First-principles data

DFT (PBEsol) run on BiIn3Se6 (bismuth indium selenide) (space group P21/m), (010) surface, 4.1 Å film finished: theoretical band gap = 1.6 eV
DFT (PBEsol) run on barium silicide (space group C2/m), Ga_Si defect (site 2 of 2), 1 in 16 (remark: doubtful: the average over energy may be far from the value at the Fermi level itself, and can even change the other way) finished: density of states within about 0.4 eV of the Fermi level = 0.401 states/eV per atom
HSE06 hybrid DFT run on Zr2AuZn intermetallic (space group P4/mmm), V_Zn^{0} defect, 32-atom cell finished: density of states within about 0.4 eV of the Fermi level = 0.783 states/eV per atom
r2SCAN meta-GGA run on CuZn2P2O8 (space group P-1), Ga substituting for Zn, 1 in 4 finished: theoretical widest gap near the Fermi level = 1.879 eV, theoretical gap between filled and empty levels = 0.000 eV
PBEsol+DMFT run on 2H-MoS2 (space group P63/mmc), La substituting for Mo, 1 in 8 finished: largest lasting moment of a d shell in the paramagnet = 0.436 μB, largest instantaneous moment of a d shell = 1.787 μB
r2SCAN+rVV10 run on FeRhCo2 intermetallic (space group I-4m2), (100) surface, 7.2 Å film finished: work function = 4.5 eV
r2SCAN meta-GGA run on Ta6VRu (space group I4/mmm) finished: lattice constant a = 4.536 Å, lattice constant c = 13.06 Å
HSE06 hybrid DFT run on Cr2Y2CSi2 (space group C2/m), V_Si^{0} defect, 28-atom cell finished: density of states within about 0.4 eV of the Fermi level = 0.361 states/eV per atom
HSE06 hybrid DFT run on Ge2SiC (space group Pm), neutral Si vacancy (next to 2 Ge and 2 Si), 24-atom cell (remark: doubtful: the average over energy may be far from the value at the Fermi level itself, and can even change the other way) finished: density of states within about 0.4 eV of the Fermi level = 0.095 states/eV per atom
HSE06 hybrid DFT run on WS2O (space group P6/mmm) finished: theoretical band gap = 0.0 eV
HSE06 hybrid DFT run on YNi4Zn8 (space group C2/m), neutral N interstitial, 26-atom cell, from the pure elements (remark: doubtful: it includes the strain energy of another functional's geometry) finished: defect formation energy = 0.4 eV
DFT (PBEsol) run on LiC2HO2 (space group P-1) finished: volume = 10 Å³ per atom [experiment: volume 9.79 Å³/atom (120 K, diffraction)]
r2SCAN meta-GGA run on Mg2CdHgSe4 (magnesium cadmium mercury selenide) (space group I-42m), Ga_Hg defect, 1 in 4 finished: substitution energy = 0.2 eV
HISS run on V5Ge (vanadium germanide) (space group Cmmm) finished: density of states within about 0.2 eV of the Fermi level = 0.472 states/eV per atom
WC run on Pd3Ag8 intermetallic (space group C2/m) finished: density of states within about 0.4 eV of the Fermi level = 0.274 states/eV per atom
DFT (PBEsol) run on SrHf2N3 (strontium hafnium nitride) (space group Immm), V_N^{0} defect (4-fold site), 30-atom cell finished: density of states within about 0.4 eV of the Fermi level = 0.300 states/eV per atom